NaCaAsO4 (Pnma) | r2SCAN | enthalpy of formation: -2.3 eV per atom
CaMoO4 (calcium molybdenum oxide) (I41/amd, No. 141) | r2SCAN | enthalpy of formation: -2.7 eV per atom [measured: CaMoO4 (I41/a): formation enthalpy = -1544.6 kJ/mol (298 K)]
Sc2TiN3 (I4/mmm, No. 139) | r2SCAN | enthalpy of formation: -2.1 eV per atom
Hf3GaC2 (P63/mmc, No. 194) | r2SCAN | enthalpy of formation: -1.0 eV per atom
CaVOS2 (C2/m, No. 12) | r2SCAN | enthalpy of formation: -2.0 eV per atom
B8 aluminium arsenide | r2SCAN | enthalpy of formation: -0.3 eV per atom [measured: AlAs (F-43m): formation enthalpy = -27 kcal/mol]
Nd3NiAlS7 (P63, No. 173) | r2SCAN | enthalpy of formation: -1.9 eV per atom
LiCuVO4 (Imma) | r2SCAN | enthalpy of formation: -2.0 eV per atom
Al2MoO6 (P42/mnm, No. 136) | r2SCAN | enthalpy of formation: -2.7 eV per atom
CsNa2Cl3·2H2O (C2/c, No. 15) | r2SCAN | enthalpy of formation: -1.6 eV per atom
TaV(PO4)3 (R3c) | r2SCAN+U | enthalpy of formation: -2.7 eV per atom
SrZnAs2O7 (P21/c) | r2SCAN | enthalpy of formation: -1.9 eV per atom
BaSn2IF5 (Pmma, No. 51) | r2SCAN+rVV10 | enthalpy of formation: -2.8 eV per atom
MoSe2 (molybdenum(IV) selenide) (P-6m2, No. 187) | r2SCAN+rVV10 | enthalpy of formation: -0.7 eV per atom [measured: MoSe2 (P63/mmc): formation enthalpy = -0.8091 eV/atom (powder, 298.15 K, fluorine-combustion calorimetry)]
Sr3AgPtO6 (R-3c, No. 167) | r2SCAN | enthalpy of formation: -2.0 eV per atom
Ni3TeO6 (trinickel tellurate) (R3, No. 146) | r2SCAN+U | enthalpy of formation: -1.3 eV per atom [measured: formation enthalpy = -1265 kJ/mol, or -1.311 eV/atom (powder, 298 K, transpiration vapour pressure)]